- GaGe2Bi (space group I-42d): PET-OMat-S (machine-learned potential) (remark: without LO-TO splitting) top optical phonon 246 cm⁻¹
- ordered Ga0.8Al0.2P0.6As0.4 (space group R3m): PBEsol (remark: without LO-TO splitting) top optical phonon 439 cm⁻¹
- ordered Au2AgZn0.5Cd0.5 (space group I4/mmm), +3% uniaxial strain along [110]: PET-MAD-S 1.6 (machine-learned potential) (remark: without LO-TO splitting) top optical phonon 155 cm⁻¹
- silver iron oxide (space group I-42d): PBEsol (remark: without LO-TO splitting) top optical phonon 622 cm⁻¹ [experimental value: AgFeO2 (3R delafossite, R-3m): highest zone-centre phonon 645 cm⁻¹ (single crystal, 300 K, Raman spectroscopy)]
- Sr2SI2 (space group R-3m): rVV10 (remark: without LO-TO splitting) top optical phonon 214 cm⁻¹
- Swarts reagent (space group Ama2), at 0.5 GPa: HSE06+D3 (remark: without LO-TO splitting) top optical phonon 587 cm⁻¹
- ordered Mg0.25Cd0.5Zn0.25S (space group Pmm2): r2SCAN (remark: without LO-TO splitting) top optical phonon 348 cm⁻¹
- Sn4S2SeTe (space group Cm): PBEsol (remark: without LO-TO splitting) top optical phonon 191 cm⁻¹
- SrHg2Mg2 (space group I4/mmm): r2SCAN (remark: without LO-TO splitting) top optical phonon 239 cm⁻¹
- AgZnInS3 (space group Cm): optB88-vdW (remark: without LO-TO splitting) top optical phonon 330 cm⁻¹
- ordered Sr2Ge0.5Sn0.5 (space group R-3m): PBEsol (remark: without LO-TO splitting) top optical phonon 124 cm⁻¹
- In4NP2As (space group Pmm2): PET-OMAD-S (machine-learned potential) (remark: without LO-TO splitting) top optical phonon 398 cm⁻¹